Computed values

hexagonal GaRuV (No. 194) by HSE => theoretical energy gap 0.00 eV
cubic ZnTiF6 (zinc hexafluorotitanate) (No. 225), at 16 GPa by PET-MAD-S 1.6 (machine-learned potential) => atomic volume 12.8 Å^3/atom
trigonal Pd2SmCaAs2 (No. 164) by GGA-PBEsol => E_form -1.04 eV atom⁻¹
rhombohedral Al3GaSc3P7 (No. 160) by GW (G0W0@PBEsol) => theoretical energy gap 2.16 eV
L10 FeNi2Ga (I4/mmm) by GGA-PBEsol => net magnetic moment μ 0.81 μB/atom [lab value: FeNi2Ga (orthorhombic martensite): saturation moment per atom 0.792 μB (5 K)]
tetragonal Ni4Se (No. 114) by GGA-PBEsol => E_form 0.02 eV atom⁻¹
cubic Al4Ir3Pt (No. 229) by HSE (remark: without LO-TO splitting) => highest optical phonon frequency at Γ 327 cm-1
tetragonal Cu2SrSiS4 (No. 112), at 6 GPa by HSE12s => theoretical energy gap 2.22 eV [lab value: Cu2SrSiS4 (P3121) at ambient pressure: band gap 3.04 eV (powder, 295 K, diffuse reflectance)]
cubic Zn3BeSe4 (No. 215), +1.5% uniaxial strain along [001] by GLLB-SC => electron effective mass 0.16 m0
tetragonal NiBa2Ge2O7 (No. 113) by r²SCAN0 => net magnetic moment μ 0.17 μB/atom
monoclinic AuCl3 (gold(III) chloride) (No. 14), +0.75% biaxial strain in the (001) plane by rev-vdW-DF2 => median optical transition energy E_med 3.839 eV, strain-induced change in total energy -0.006 meV per atom, average of the two in-plane principal stresses (tension taken as positive) 0.107 GPa
tetragonal MoCrO6 (No. 123) by LDA => atomic volume 12.5 Å^3/atom